First-principles data

Compound, Space group, System, experiment, Functional, Result
Ba2BiInS5, "Pnma, No. 62", magnesium atom occupying an indium lattice site, -, "the study of a defect (r²SCAN+rVV10, against HSE06's band edges)", ΔEf of the defect at midgap under optimal growth conditions for its formation 0.01 eV
magnesium dihydride, "P-3m1, No. 164", -, "MgH2 (P42/mnm): density 1.4 g/cm³, cohesive energy 2.27 eV per atom", DFT-r2SCAN, theoretical density 1.21 g/cm3; ΔE vs. competing phases 71 meV per atom; cohesive energy 2.32 eV/atom
BaZrGe3O9(10-12) surface, "P-6c2, No. 188", -, -, DFT-r2SCAN, γ_surf 1.21 J m⁻²
SiC, P63, -, "SiC (4H, P63mc): hole mass 1 m_e (300 K)", "r²SCAN, averaged at 300 K, over all directions", average effective mass of holes 0.68 m_0
KScO2(10-14) surface, "R-3m, No. 166", -, -, r²SCAN+rVV10, ionization energy (IE) calculated with a semilocal XC functional 4.36 eV; electron affinity at the semilocal level 0.20 eV
CuTaW3Se2S6, "P63mc, No. 186", -, -, DFT-HSE06, calculated direct band gap 1.52 eV
Hg2Mo3I7Br, "P-1, No. 2", -, -, r²SCAN+rVV10, formation energy -0.42 eV/atom
YTi3TaN5, "Pmmn, No. 59", -, -, DFT-PBEsol, formation energy -1.71 eV/atom
half-Heusler MgPtSb, -, -, -, DFT-r2SCAN, volume per atom 20.8 Å3/atom
cubic perovskite strontium metagermanate, -, -, "smallest direct gap 3.5 eV (cubic perovskite), band gap 2.7 eV (cubic perovskite)", DFT-HSE06, calculated direct band gap 2.73 eV; calculated band-gap energy (incl. SOC) 2.00 eV
B2O3, P63/mcm, -, "B2O3 (amorphous): density 1.84 g/cm³ (commercial glass, from specific gravity); B2O3 (phase not stated): cohesive energy 6.467 eV per atom (heats of formation)", DFT-r2SCAN, theoretical density 1.98 g/cm3; cohesive energy 6.67 eV/atom
ScSeS, "P-1, No. 2", -, -, DFT-HSE06, calculated direct band gap 1.99 eV; calculated band-gap energy (incl. SOC) 1.93 eV
Mg3Si4H4Br6, "P-3m1, No. 164", -, -, DFT-r2SCAN, magnetic moment per atom 0.00 Bohr magnetons per atom
Cs2PtTe2S, "P1, No. 1", -, -, DFT-HSE06, calculated direct band gap 1.86 eV; calculated band-gap energy (incl. SOC) 1.77 eV
Sc2Mo3Si4, Pnma, -, -, DFT-r2SCAN, average formation energy E_f for a vacancy set 2.18 eV
CsTi2TaS6, P-62m, -, -, DFT-r2SCAN, theoretical density 3.79 g/cm3; ΔE vs. competing phases 3 meV per atom; cohesive energy 5.13 eV/atom; D(EF) 0.43 per eV per atom